PBEsol run on SnCdNAs [R3m, rhombohedral] finished: formation energy from the elements = 0.33 eV atom⁻¹
PET-OMat-S (machine-learned potential) run on GaB3N2As2 [Pmm2, orthorhombic] (remark: doubtful: it includes the strain energy of another functional's geometry) finished: formation energy from the elements = 0.17 eV atom⁻¹
r2SCAN run on InGa2Sb3 [P3m1, trigonal] finished: formation energy from the elements = -0.22 eV atom⁻¹
PBEsol run on AlCuCoTi [P4mm, tetragonal] (remark: doubtful: it includes the strain energy of another functional's geometry) finished: formation energy from the elements = -0.36 eV atom⁻¹
LDA run on AuCu3-type Pd3Y finished: formation energy from the elements = -0.89 eV atom⁻¹; vs observed: formation enthalpy -316 kJ/mol (direct synthesis calorimetry)
revPBE run on SnPbAg2S4 [C2/m, monoclinic] (remark: doubtful: it includes the strain energy of another functional's geometry) finished: formation energy from the elements = -0.19 eV atom⁻¹
LDA run on NiPd2PtSi4 [Pm, monoclinic] (remark: doubtful: it includes the strain energy of another functional's geometry) finished: formation energy from the elements = -0.62 eV atom⁻¹
LDA run on ZrSSe [P3m1, trigonal] finished: formation energy from the elements = -1.52 eV atom⁻¹
PBEsol run on ordered Sn0.5Ge0.5O2 [F-43m, cubic] (remark: doubtful: it includes the strain energy of another functional's geometry) finished: formation energy from the elements = -1.36 eV atom⁻¹
LDA run on Al2B4N3As3 [Amm2, orthorhombic] finished: formation energy from the elements = -0.15 eV atom⁻¹
PBEsol run on WTaSe4, two-dimensional (2D) nanosheet finished: formation energy from the elements = -0.68 eV atom⁻¹
r2SCAN run on GaCu2Sr [R-3m, rhombohedral] finished: formation energy from the elements = -0.28 eV atom⁻¹
revPBE run on LaNbO4 [P-4m2] (remark: doubtful: it includes the strain energy of another functional's geometry) finished: formation energy from the elements = -2.64 eV atom⁻¹
PET-OMat-S (machine-learned potential) run on HfCl3 [P63/mcm] (remark: doubtful: it includes the strain energy of another functional's geometry) finished: formation energy from the elements = -1.89 eV atom⁻¹; vs observed: HfCl3 (phase not stated): formation enthalpy -778 kJ/mol
PET-MAD-S 1.6 (machine-learned potential) run on ZnPbSSe [Pmm2, orthorhombic] finished: formation energy from the elements = -0.59 eV atom⁻¹
PBEsol run on MoYSi [P4/nmm, tetragonal] finished: formation energy from the elements = -0.58 eV atom⁻¹
PET-OMat-S (machine-learned potential) run on Ni2FeCo [Pmm2] finished: formation energy from the elements = -0.01 eV atom⁻¹
PBE run on B2 RuTa [Pm-3m, cubic] finished: formation energy from the elements = -0.26 eV atom⁻¹
vdW-DF-cx run on cesium nickel chloride (CsNiCl3) [P63/mmc, hexagonal] finished: formation energy from the elements = -1.50 eV atom⁻¹
PBE run on HoCo3BC3 [P63/m] finished: formation energy from the elements = 0.18 eV atom⁻¹
MACE-MPA-0 (machine-learned potential) run on PbZrO3 [Amm2] finished: formation energy from the elements = -2.59 eV atom⁻¹
PBE+D3(BJ) run on ordered In0.25Ga0.75Se0.75S0.25 [P3m1, trigonal] finished: formation energy from the elements = -0.56 eV atom⁻¹
PBE run on SnNbPb2O6 [P4/mmm, tetragonal] finished: formation energy from the elements = -1.64 eV atom⁻¹
PBEsol run on ordered Hf0.25Zr0.75Se2 [P4/mmm, tetragonal] finished: formation energy from the elements = -1.03 eV atom⁻¹